DFT results

We ran DFT (r2SCAN) on Y6Zn2AlIn3 in I4mm (remark: without LO-TO splitting) and found that its highest phonon wavenumber at q = 0 (without LO–TO splitting) is 230 cm-1.

When Bi1 Br6 Mg1 Rb1 in #149 (in the CsMgBiBr6 lattice) is calculated with AM05 (remark: doubtful: it relaxed to a cell whose proportions differ from the given one's by over 8%; without LO-TO splitting), the highest phonon wavenumber at q = 0 (without LO–TO splitting) is 252 cm-1.

When Cu1 Ga1 Ge2 O6 in #146 (in the CuGaSn2O6 lattice) is calculated with DFT (PBEsol) (remark: without LO-TO splitting), the highest phonon wavenumber at q = 0 (without LO–TO splitting) is 551 cm-1.

When Br1 Cl1 Ge1 in #12 (under an applied pressure of 2 GPa) is calculated with rVV10 (remark: without LO-TO splitting), the highest phonon wavenumber at q = 0 (without LO–TO splitting) is 217 cm-1.

We ran DFT (PBEsol) on CoFeO3 in R3c (remark: without LO-TO splitting) and found that its highest phonon wavenumber at q = 0 (without LO–TO splitting) is 618 cm-1.

We ran PET-OMAD-S (machine-learned potential) on Pt1 Ta2 Zr2 in #139 (remark: without LO-TO splitting) and found that its highest phonon wavenumber at q = 0 (without LO–TO splitting) is 209 cm-1.

We ran HISS on Ti2CSi in P63/mmc (+0.5% biaxial strain in the (0001) plane) (remark: without LO-TO splitting) and found that its highest phonon wavenumber at q = 0 (without LO–TO splitting) is 662 cm-1.

Experimentally, InVO4 (Cmcm) at ambient pressure has a highest zone-centre phonon of 918 cm⁻¹ (Raman). We ran DFT (r2SCAN) on wolframite-type InVO4 in #13 (under an applied pressure of 3 GPa) (remark: without LO-TO splitting) and found that its highest phonon wavenumber at q = 0 (without LO–TO splitting) is 841 cm-1.